Calculated properties

With hybrid DFT (HSE06), we obtain for a neutral vanadium vacancy (Vac_V) in BaF6V2 in P-31m, No. 162 (27-atom simulation cell) (remark: not the ground state; doubtful: the run may have ended in a false, metastable or unconverged electronic or spin state) a calculated largest spacing between adjacent energy levels near the Fermi level of 2.444 eV and a calculated gap between the highest occupied and lowest unoccupied levels of 0.000 eV.
Calculations on a Ge-on-Se substitution (Ge_Se) in β-gallium selenide (1 out of 16) with HSEsol (remark: doubtful) yield a calculated largest spacing between adjacent energy levels near the Fermi level of 0.726 eV. As measured, undoped GaSe (P63/mmc) has a band gap of 2.0 eV.
With TPSS, we obtain for the (110) surface of zinc-blende AlAs in F-43m (4.0 Å film) a surface energy per unit area of 0.60 J/m^2.
With hybrid DFT (HSE06), we obtain for a neutral Ba vacancy in BaSi in Pnma (32-atom cell) a mean density of states in a window of roughly ±0.4 eV centred on EF of 0.286 states/eV per atom.
With bond-order (force field), we obtain for Cd5Se4Te in I-4 (remark: without LO-TO splitting) a highest optical phonon frequency at Γ of 225 cm-1.
With DFT-PBEsol, we obtain for a (110) slab of Ag5La4Sr (t ≈ 8 Å, outermost Ag atoms replaced with Cd) a mean density of states in a window of roughly ±0.2 eV centred on EF of 1.279 states/eV per atom.
With PET-OMat-S (machine-learned potential), we obtain for Co3Ta in P6_3/mmc, No. 194 a mean atomic volume of 12.0 Å³ per atom. When Co3Ta (Pm-3m) is measured, the volume is 12.36 Å³/atom (diffraction).
Calculations on an In-on-Ru substitution (In_Ru) in CoIrRu in I4mm, No. 107 (1 out of 9) with hybrid DFT (HSE06) (remark: doubtful: the cells may be in different spin or electronic states, so their differences needn't come from the stated change) yield a mean density of states in a window of roughly ±0.4 eV centred on EF of 0.554 states/eV per atom, a DOS spin polarization near EF of -0.83 % and a net spin magnetization integrated over the cell of 19.64 μB.
With DFT (r2SCAN), we obtain for LaSb2 in P4/nmm (remark: doubtful: it relaxed to a cell whose proportions differ from the given one's by over 8%) a mean atomic volume of 31.1 Å³ per atom.
With CHGNet 0.3.0 (machine-learned potential), we obtain for the (100) face of rhodium(III) oxide(II) (slab thickness = 3.6 Å) a surface energy per unit area of 0.74 J/m^2.
With DFT (r2SCAN), we obtain for a Si-on-O substitution (Si_O) (next to 4 La) in lanthanum zirconate pyrochlore (1 out of 28) (remark: doubtful: a label or description may not fit the structure that was computed) an average nearest-neighbor distance at the 4-coordinate dopant site of 2.585 angstrom.
Calculations on F8SiZn2(100) in C2/m, No. 12 (slab thickness = 8.7 Å) with DFT (r2SCAN) yield an E_vac − E_VBM of 8.80 eV.
With DFT-PBEsol, we obtain for a (10-11) slab of Ir3Sn4 (t ≈ 7 Å, outermost Sn atoms replaced with Si) (remark: doubtful) a mean density of states in a window of roughly ±0.2 eV centred on EF of 0.426 states/eV per atom.
Calculations on neutral Ga on the Zn site (Ga_Zn) in BaGaZn in Pnma, No. 62 (24-atom simulation cell, with respect to the elemental phases) with DFT (r2SCAN) yield a formation energy of -0.59 eV.
With rev-vdW-DF2, we obtain for a Li-on-Rh substitution (Li_Rh) in Nb3Rh in Pm-3n, No. 223 (1 out of 8) (remark: doubtful: it includes the strain energy of another functional's geometry) an energy of substitution of 2.49 eV.
Calculations on Rb2CaCl2I2 in I4/mmm with DFT (r2SCAN) yield a mean atomic volume of 38.4 Å³ per atom.
With DFT (r2SCAN), we obtain for a Rh-on-Co substitution (Rh_Co) in a sheet of AuCoF6 (1 out of 4) a net spin magnetization integrated over the cell of 12 μB and a maximum site-projected spin moment of 3.003 μB.
Calculations on Ge2LaNiPd in P4/nmm, No. 129 with optB88-vdW yield a mean density of states in a window of roughly ±0.2 eV centred on EF of 0.609 states/eV per atom.
Calculations on a (010) slab of Ag2In5Sr (approximately 12 Å thick, indexed in the unit cell of the ordered structure) with HSE03 yield a calculated Eg of 0.00 eV.
Calculations on AuCuSr2(010) in P2_1/m, No. 11 (slab thickness = 6.7 Å) with DFT (r2SCAN) yield a calculated Eg of 0.00 eV.
Calculations on a Ni-on-Al substitution (Ni_Al) in Al2Ir3Ta in P4/mmm, No. 123 (1 out of 8) with hybrid DFT (HSE06) (remark: doubtful) yield a net spin magnetization integrated over the cell of 1.543 μB.
With revM06, we obtain for Zn substituting for Cu in NaCuMnSe2 in Cm (1 in 6) a calculated gap between the highest occupied and lowest unoccupied levels of 0.000 eV.
Calculations on a (001) slab of ScTi3 (thickness ≈ 9 Å, indexed as {0001} in the underlying hexagonal cell, Y substituted for the outermost Sc) with DFT-PBEsol yield a mean density of states in a window of roughly ±0.2 eV centred on EF of 1.409 states/eV per atom.
With DFT-PBEsol, we obtain for a neutral Ti vacancy (site 1 of 2) in Ti2NAs in R3m (28-atom cell) a mean density of states in a window of roughly ±0.4 eV centred on EF of 0.466 states/eV per atom.
With hybrid DFT (HSE06), we obtain for an As-on-Se substitution (As_Se) (site 2 of 2) in Pb7S4Se3 in C2/m, No. 12 (1 out of 9) an energy of substitution of 1.87 eV.
With DFT (r2SCAN), we obtain for a neutral N vacancy (V_N) in AgBa2IrN in P4/mmm, No. 123 (30-atom simulation cell) an average nearest-neighbor outward relaxation at the defect site of -0.017 angstrom and a maximum host-atom displacement Δr_max of 0.072 angstrom.
Calculations on CGeSi2Sn2 in Cm, No. 8 with DFT (r2SCAN) yield a reflectance at 589 nm of 39.95 %, a n at 589 nm of 4.237, a k (589 nm) of 0.892, a n at 193 nm of 1.073 and a k (193 nm) of 2.637.
Calculations on an As-on-Se substitution (As_Se) (site 2 of 3) in Cs2MnP2Se6 in P2_1/c, No. 14 (with 8.33% arsenic) with DFT (LDA) yield a calculated largest spacing between adjacent energy levels near the Fermi level of 0.577 eV and a calculated gap between the highest occupied and lowest unoccupied levels of 0.577 eV. In the lab, undoped Cs2MnP2Se6 (P21/c) shows a band gap of 2.19 eV (powder, 295 K, diffuse reflectance).
Calculations on BaPb4S4Te in Imm2, No. 44 with DFT (r2SCAN) yield an average electron effective mass of 0.39 m_0.
With DFT-PBEsol, we obtain for CdPbS4Sn2 in P4/mmm, No. 123 (remark: doubtful: the cell and its end members may not have kept one structure) a mixing energy relative to Sn3CdS4 and Pb3CdS4 in the Pm-3m structure of 3.572 meV per atom.
With DFT (r2SCAN), we obtain for a Sb-on-Nb substitution (Sb_Nb) in WC-type niobium nitride (1 out of 18) a mean density of states in a window of roughly ±0.4 eV centred on EF of 0.081 states/eV per atom.
With DFT-PBEsol, we obtain for Ag2AuSn(100) in I-4m2, No. 119 (slab thickness = 4.3 Å) (remark: doubtful) a mean density of states in a window of roughly ±0.2 eV centred on EF of 0.373 states/eV per atom.